rev-vdW-DF2 predicts that GeBiSb₃Te₇ (P3m1, trigonal) (-4.5% biaxial strain in the (11-20) plane) has an a of 4.214 Å, a lattice constant c of 22.69 Å, a volumetric mass density of 7.078 g/cm^3, a mean NN distance of 2.953 Å, a shortest Bi–X distance (X in the first shell) of 3.004 Å and a maximum first-shell bond length around bismuth of 3.241 Å. DFT (PBEsol) gives magnesium cobalt oxide (MgCoO₂) (R-3m, rhombohedral) (at 2 GPa) an a of 2.929 Å, a lattice constant c of 14.65 Å, a volumetric mass density of 5.271 g/cm^3, a mean NN distance of 2.075 Å, a shortest Mg–X distance (X in the first shell) of 2.064 Å and a maximum first-shell bond length around magnesium of 2.064 Å. DFT (PBE) gives SnPbGeSi3N8 (Pm) (+1% biaxial strain in the (001) plane) an a of 8.064 Å, a lattice parameter b of 3.160 Å, a lattice constant c of 8.097 Å, a volumetric mass density of 5.397 g/cm^3, a mean NN distance of 1.815 Å and a shortest Pb–X distance (X in the first shell) of 2.080 Å. DFT (PBE) gives platinum palladium nickel silicide (Pt₂PdNiSi₄) (Pm, monoclinic) an a of 5.529 Å, a lattice parameter b of 3.524 Å, a lattice constant c of 5.967 Å, a volumetric mass density of 9.535 g/cm^3, a mean NN distance of 2.395 Å and a conventional unit cell angle β of 90.29 deg. DFT (r2SCAN) gives AuPb2Sn2 (Ccc2) an a of 6.745 Å, a lattice parameter b of 12.08 Å, a lattice constant c of 6.739 Å, a volumetric mass density of 10.27 g/cm^3 and a mean NN distance of 2.928 Å. DFT (PBE) gives indium aluminum nitride (In₅AlN₆) (Pmm2, orthorhombic) an a of 3.479 Å, a lattice parameter b of 10.53 Å, a lattice constant c of 4.931 Å, a volumetric mass density of 6.301 g/cm^3 and a mean NN distance of 2.088 Å. PBE+D3(BJ) gives zirconium tungsten sulfide (ZrWS₄) (P-6m2, hexagonal) an a of 3.329 Å, a lattice constant c of 12.06 Å, a volumetric mass density of 5.786 g/cm^3, a mean NN distance of 2.484 Å, a shortest S–X distance (X in the first shell) of 2.447 Å and a maximum first-shell bond length around sulfur of 2.521 Å. PBE+D3(BJ) predicts that Ga₂SeS (P-6m2, hexagonal) (-1.6% uniaxial strain along [1-100]) has an a of 3.655 Å, a lattice constant c of 15.70 Å, a volumetric mass density of 4.535 g/cm^3, a mean NN distance of 2.407 Å, a shortest Se–X distance (X in the first shell) of 2.448 Å and a maximum first-shell bond length around selenium of 2.456 Å. DFT (PBEsol) predicts that ZrTaC2 (R-3m) (-1.2% uniaxial strain along [0001]) has an a of 3.217 Å, a lattice constant c of 15.61 Å, a volumetric mass density of 10.54 g/cm^3, a mean NN distance of 2.249 Å, a shortest Zr–X distance (X in the first shell) of 2.309 Å and a maximum first-shell bond length around zirconium of 2.309 Å. DFT (PBEsol) gives hafnium niobium vanadium nitride (Hf₂NbVN₄) (C2/m, monoclinic) (-1.6% uniaxial strain along [010]) an a of 10.23 Å, a lattice parameter b of 3.067 Å, a lattice constant c of 5.415 Å, a volumetric mass density of 11.07 g/cm^3, a mean NN distance of 2.159 Å and a shortest N–X distance (X in the first shell) of 2.139 Å. DFT (PBE) gives GeC₄Si₃ (P3m1, trigonal) an a of 3.132 Å, a lattice constant c of 10.52 Å, a volumetric mass density of 3.807 g/cm^3, a mean NN distance of 1.838 Å, a shortest Si–X distance (X in the first shell) of 1.881 Å and a maximum first-shell bond length around silicon of 1.925 Å. PBE+U predicts that Mg₃B₂VO₈ (Pmc2₁, orthorhombic) has an a of 3.121 Å, a lattice parameter b of 9.447 Å and a lattice constant c of 9.362 Å. DFT (PBE) gives ZrMoSi4 (P2) (+1.6% uniaxial strain along [001]) an a of 4.799 Å, a lattice parameter b of 6.628 Å, a lattice constant c of 8.589 Å, a volumetric mass density of 5.462 g/cm^3, a mean NN distance of 2.578 Å and a shortest Zr–X distance (X in the first shell) of 2.648 Å. As measured, NaCoZr2F11 (C2/m) has a = 9.037, b = 6.7, c = 7.725 Å (diffraction, on the paper's own axes). DFT (PBEsol) gives NaCoZr2F11 (C2/m) (+1% uniaxial strain along [010]) an a of 9.078 Å, a lattice parameter b of 6.780 Å, a lattice constant c of 7.734 Å, a volumetric mass density of 3.679 g/cm^3, a mean NN distance of 2.036 Å and a shortest F–X distance (X in the first shell) of 1.944 Å. DFT (PBEsol) gives the Pd-Pt-Ni compound PdPtNi₆ (P4/mmm, tetragonal) an a of 3.594 Å, a lattice constant c of 7.188 Å, a volumetric mass density of 11.69 g/cm^3, a mean NN distance of 2.541 Å, a shortest Ni–X distance (X in the first shell) of 2.540 Å and a maximum first-shell bond length around nickel of 2.542 Å. As measured, unstrained Sb2S3 (stibnite, Pnma) has a density of 4.6276 g/cm³ (X-ray). PBE+D3(BJ) predicts that Sb₂S₃ (R-3m, rhombohedral) (-1.2% biaxial strain in the (0001) plane) has an a of 3.832 Å, a lattice constant c of 27.50 Å, a volumetric mass density of 4.838 g/cm^3, a mean NN distance of 2.695 Å, a shortest Sb–X distance (X in the first shell) of 2.654 Å and a maximum first-shell bond length around antimony of 2.859 Å. DFT (r2SCAN) gives ScAlN2 (R-3m) (+1% uniaxial strain along [11-20]) an a of 3.038 Å, a lattice constant c of 14.73 Å, a volumetric mass density of 4.202 g/cm^3, a mean NN distance of 2.101 Å, a shortest N–X distance (X in the first shell) of 2.070 Å and a maximum first-shell bond length around nitrogen of 2.207 Å. DFT (PBEsol) predicts that the Hf-Zr compound HfZr₃ (P6₃/mmc, hexagonal) has an a of 6.354 Å, a lattice constant c of 5.090 Å, a volumetric mass density of 8.438 g/cm^3, a mean NN distance of 3.134 Å, a shortest Zr–X distance (X in the first shell) of 3.134 Å and a maximum first-shell bond length around zirconium of 3.187 Å. Measurements on Mo3Ga (A15, Pm-3n) at ambient pressure find a = 4.944 Å. DFT (PBE) gives A15 Mo₃Ga (Pm-3n, cubic) (at 4.5 GPa) an a of 4.933 Å, a volumetric mass density of 9.893 g/cm^3, a mean NN distance of 2.539 Å, a shortest Ga–X distance (X in the first shell) of 2.758 Å, a maximum first-shell bond length around gallium of 2.758 Å and a ΔV/V0 of -1.888 %. DFT (PBEsol) predicts that Pb₇C₄Ge₃ (R3m, rhombohedral) (at 3 GPa) has an a of 3.572 Å, a lattice constant c of 83.00 Å, a volumetric mass density of 9.320 g/cm^3, a mean NN distance of 2.419 Å and an avg. 1NN shell distance (Pb site) of 2.390 Å. DFT-LDA gives the Nb-Mo-Ir-Pt compound Nb₂Mo₄IrPt (Pm, monoclinic) (-0.8% uniaxial strain along [010]) an a of 4.989 Å, a lattice parameter b of 4.926 Å, a lattice constant c of 5.001 Å, a volumetric mass density of 12.93 g/cm^3, a mean NN distance of 2.531 Å and a shortest Pt–X distance (X in the first shell) of 2.745 Å. DFT (PBEsol) gives Rb2K3Cl5 (C2/m) an a of 16.09 Å, a lattice parameter b of 5.345 Å, a lattice constant c of 6.586 Å, a volumetric mass density of 2.837 g/cm^3, a mean NN distance of 3.234 Å and a conventional unit cell angle β of 105.8 deg. DFT (PBE) gives CuAu-ordered GaAlN₂ (P-4m2, tetragonal) an a of 3.169 Å, a lattice constant c of 4.466 Å, a volumetric mass density of 4.617 g/cm^3 and a mean NN distance of 1.924 Å. DFT (PBE) predicts that fluorite-type SnO2 (Fm-3m) (at 3 GPa) (remark: doubtful) has an a of 5.116 Å. PBE+U gives Ag4CrSnO6 (P6322) an a of 5.595 Å and a lattice constant c of 12.63 Å. Experimentally, unstrained HgBa2CuO4 (P4/mmm) has a = 3.878, c = 9.507 Å. DFT-LDA gives mercury barium copper oxide (HgBa₂CuO₄) (P4/mmm, tetragonal) (+3% biaxial strain in the (001) plane) an a of 3.916 Å, a lattice constant c of 9.199 Å, a volumetric mass density of 7.094 g/cm^3, a mean NN distance of 2.136 Å, a shortest O–X distance (X in the first shell) of 1.957 Å and a strain perpendicular to the (001) plane of -2.312 %. DFT (r2SCAN) predicts that Ti₂MoCN₂ (P-3m1, trigonal) (+0.8% uniaxial strain along [1-100]) has an a of 3.033 Å, a lattice constant c of 15.03 Å, a volumetric mass density of 6.462 g/cm^3, a mean NN distance of 2.125 Å, a shortest N–X distance (X in the first shell) of 2.108 Å and a maximum first-shell bond length around nitrogen of 2.256 Å. DFT (PBEsol) gives B₄N₃As (Pmm2, orthorhombic) (-0.5% biaxial strain in the (100) plane) an a of 2.753 Å, a lattice parameter b of 5.605 Å, a lattice constant c of 3.875 Å, a volumetric mass density of 4.449 g/cm^3, a mean NN distance of 1.639 Å and a shortest B–X distance (X in the first shell) of 1.558 Å. DFT (PBE) predicts that the Pt-Ni compound PtNi₂ (P-3m1, trigonal) has an a of 2.662 Å, a lattice constant c of 6.266 Å, a volumetric mass density of 13.49 g/cm^3 and a mean NN distance of 2.523 Å. In the lab, AuAl2 (Fm-3m) shows a = 6 Å (fluorite, 298 K) and a density of 7.5 g/cm³ (C1). DFT (r2SCAN) predicts that fluorite-type AuAl₂ has an a of 6.005 Å, a volumetric mass density of 7.698 g/cm^3 and a mean NN distance of 2.600 Å. DFT (PBEsol) predicts that indium gallium aluminum oxide (In₂GaAlO₆) (Cm, monoclinic) has an a of 12.93 Å, a lattice parameter b of 3.202 Å, a lattice constant c of 5.971 Å, a volumetric mass density of 5.789 g/cm^3, a mean NN distance of 1.873 Å and a conventional unit cell angle β of 101.4 deg. DFT (PBE) predicts that SnGeSi₂O₈ (Pm, monoclinic) (-2% biaxial strain in the (010) plane) has an a of 4.327 Å, a lattice parameter b of 2.932 Å, a lattice constant c of 8.805 Å, a volumetric mass density of 5.581 g/cm^3, a mean NN distance of 1.832 Å and a shortest O–X distance (X in the first shell) of 1.766 Å.